- Al2CaTe4 (#111): PBEsol static dielectric constant ε0 8.9
- RhMo (#123), -0.8% biaxial strain in the (001) plane: LDA DOS near EF (about ±0.2 eV) 0.538 states/eV per atom, average Fermi velocity 7.169 10⁵ m/s
- RhCoNaF6 (#149), on the lattice of AgCoRhF6: PBEsol largest on-site spin moment 2.613 Bohr magnetons, median photon energy of the optical transitions 6.820 eV
- Cs2CuAuI6 (I4/mmm): vdW-DF-C09 theoretical minimum direct band gap 0.207 eV
- D022 VPt3 (I4/mmm), +0.75% biaxial strain in the (100) plane: MEAM (force field) average volume per atom 14.6 A^3/atom [lab value: unstrained VPt3 (I4/mmm): volume 14.36 Å³/atom (diffraction)]
- CsLiO8BrCl (R3m): PBEsol (remark: doubtful) hole effective mass mh* harmonically averaged over directions 4.484 m0
- Zr3SiAs (#63): PBEsol average volume per atom 20.3 A^3/atom
- Al9Cu4Co2 (#164): PBEsol average volume per atom 14.1 A^3/atom
- CuCoNb2 (#139), -1.5% uniaxial strain along [110]: PBEsol DOS near EF (about ±0.2 eV) 0.868 states/eV per atom, ΔE vs. the undeformed cell 2.791 meV/atom, axial stress under uniaxial loading (tensile positive) -4.367 GPa
- ZnSn5Se3Te3 (#156), on the lattice of Cd5ZnSe3Te3: HSE06 DOS near EF (about ±0.4 eV) 0.231 states/eV per atom
- C14 TiCr2 (P63/mmc), -3% biaxial strain in the (0001) plane: PET-OMat-S (machine-learned potential) average volume per atom 13.0 A^3/atom [lab value: unstrained TiCr2 (P63/mmc): volume 14.05 Å³/atom (diffraction)]
- Sr2Pd4As3Pb (#115), -0.75% biaxial strain in the (110) plane: r2SCAN strain along the (110) plane normal 0.943 %
- Ga2Zn2S2Se3 (#164): HSE06+D3(BJ) average volume per atom 20.4 A^3/atom
- Al8C2S7O (#8), +1.5% biaxial strain in the (010) plane: r2SCAN ΔE vs. the undeformed cell 2.940 meV/atom, mean in-plane stress (negative in compression) 1.727 GPa
- IrBa3O6 (#12), -2.4% biaxial strain in the (010) plane: PBEsol (remark: doubtful: two programs disagree under PBEsol) total magnetic moment per atom 0.29 Bohr magnetons per atom
- Ta2Mo5 (C2/m): PBEsol ΔEf -0.14 eV/atom
- Sn3Co2Y3 (#12), -2.25% biaxial strain in the (001) plane: r2SCAN first-shell Sn bond distance (max.) 3.421 angstrom, strain along the (001) plane normal 1.730 %
- AgSc2AlO5 (P3m1): AK13 hole effective mass mh* harmonically averaged over directions 1.994 m0, median photon energy of the optical transitions 7.664 eV
- Rh5V4Nb (#123): MACE-MPA-0 (machine-learned potential) lowest Γ-point phonon frequency excluding acoustic modes (imaginary reported as negative) 51.27 cm^-1
- Cr2MoC (#63), +0.75% uniaxial strain along [100]: PBEsol average volume per atom 10.3 A^3/atom
- Co2W (#227), spins ferromagnetic: PBEsol DOS near EF (about ±0.2 eV) 1.623 states/eV per atom, spin polarization P close to the Fermi level -7.96 %, largest on-site spin moment 0.157 Bohr magnetons
- MnPt7Si2 (I4/mmm), -2% uniaxial strain along [001]: SOGGA theoretical band gap 0.00 eV
- strontium molybdate (#88), at 16 GPa: r2SCAN theoretical band gap 4.09 eV
- NiPtIr2 (#119): PBEsol average volume per atom 13.4 A^3/atom
- Sb4S3 (#166): r²SCAN+rVV10 cell parameter a 4.026 angstrom, c lattice constant 39.54 angstrom, mass density 5.236 g/cm^3, average distance from each atom to its closest neighbor 2.768 angstrom, shortest S nearest-neighbour distance 2.700 angstrom, first-shell S bond distance (max.) 2.895 angstrom
- IrPtCo3Al5 (P4mm): r2SCAN (remark: doubtful) DOS near EF (about ±0.2 eV) 0.334 states/eV per atom
- C10H12N2 (#14), at 1.5 GPa: r²SCAN+D3(BJ) cell parameter a 4.854 angstrom, lattice constant b 6.940 angstrom, c lattice constant 11.01 angstrom, mass density 1.442 g/cm^3, average distance from each atom to its closest neighbor 1.094 angstrom, shortest H nearest-neighbour distance 1.013 angstrom
- Be3CdS3Se (#38): r2SCAN electron band mass 0.39 m0
- C2H2BClF3N (#2), at 1.5 GPa: r²SCAN+D3(BJ)-ATM average volume per atom 11.2 A^3/atom [lab value: C2H2BClF3N (P-1) at ambient pressure: volume 12.98 Å³/atom (173 K, diffraction)]
- Cu12WMg3 (#123): PBEsol average volume per atom 12.7 A^3/atom
- LuY2La3O9 (#156), -2.25% biaxial strain in the (10-10) plane: r2SCAN c lattice constant 17.46 angstrom, mass density 6.913 g/cm^3, average distance from each atom to its closest neighbor 2.310 angstrom, shortest Y nearest-neighbour distance 2.235 angstrom, strain along the (10-10) plane normal 3.326 %
- PbSbSe2I (#12): PBEsol average volume per atom 31.5 A^3/atom